DFT results

formula	symmetry	case	measured	method	result
Bi4TeSe5	Pm	-	-	optB86b-vdW	volume 29.9 Å^3/atom
KBe2(BO3)F2 (potassium fluoroboratoberyllate)	No. 155	start: r²SCAN	optical gap = 8.45 eV (UV absorption edge)	GW (G0W0 from r²SCAN)	computed E_g 10.13 eV
PdTa2S6	C2/m	-	-	rev-vdW-DF2	ρ 6.29 g/cc; energy above the convex hull of competing phases -24 meV atom⁻¹; DOS at the Fermi level 0.14 per eV per atom
Cs3KV2O6F2	P-3m1	-	-	r²SCAN+rVV10	modulus of elasticity in shear 12 GPa; elastic modulus 33 GPa